Computed values

wurtzite ZnTe (P63mc), -3.6% biaxial strain in the (0001) plane; PET-MAD-S 1.6 (machine-learned potential); Tr(κL)/3 at 300 K 27.92 W/m·K; 300 K lattice thermal conductivity (LTC) transverse to the c axis 27.34 W/m·K; lattice thermal conductivity parallel to c (300 K) 29.08 W/m·K; directionally averaged lattice thermal conductivity at 300 K without isotope scattering 29.50 W/m·K [measured: unstrained ZnTe (F-43m): thermal conductivity = 0.18 W/(cm K) (300 K, lattice part), thermal conductivity = 18 W/(m K) (300 K); unstrained ZnTe (cubic, F-43m): thermal conductivity = 0.18 W/(cm K) (300 K)]
zincblende BSb; PET-OMat-S (machine-learned potential); Tr(κL)/3 at 300 K 345.0 W/m·K; directionally averaged lattice thermal conductivity at 300 K without isotope scattering 574.2 W/m·K
AlB2P2As (I-4m2), uniaxial [001] strain of +1.5%; PET-OMAD-S (machine-learned potential); Tr(κL)/3 at 300 K 102.9 W/m·K; 300 K lattice thermal conductivity (LTC) transverse to the c axis 122.3 W/m·K; directionally averaged lattice thermal conductivity at 300 K without isotope scattering 104.9 W/m·K
marcasite-type RuAs2 (Pnnm), -1.5% (100) biaxial strain; PET-OMat-S (machine-learned potential); Tr(κL)/3 at 300 K 30.16 W/m·K; directionally averaged lattice thermal conductivity at 300 K without isotope scattering 32.00 W/m·K [measured: unstrained RuAs2 (Pnnm): thermal conductivity = 16 W/(m K) (polycrystal, 295 K, laser flash)]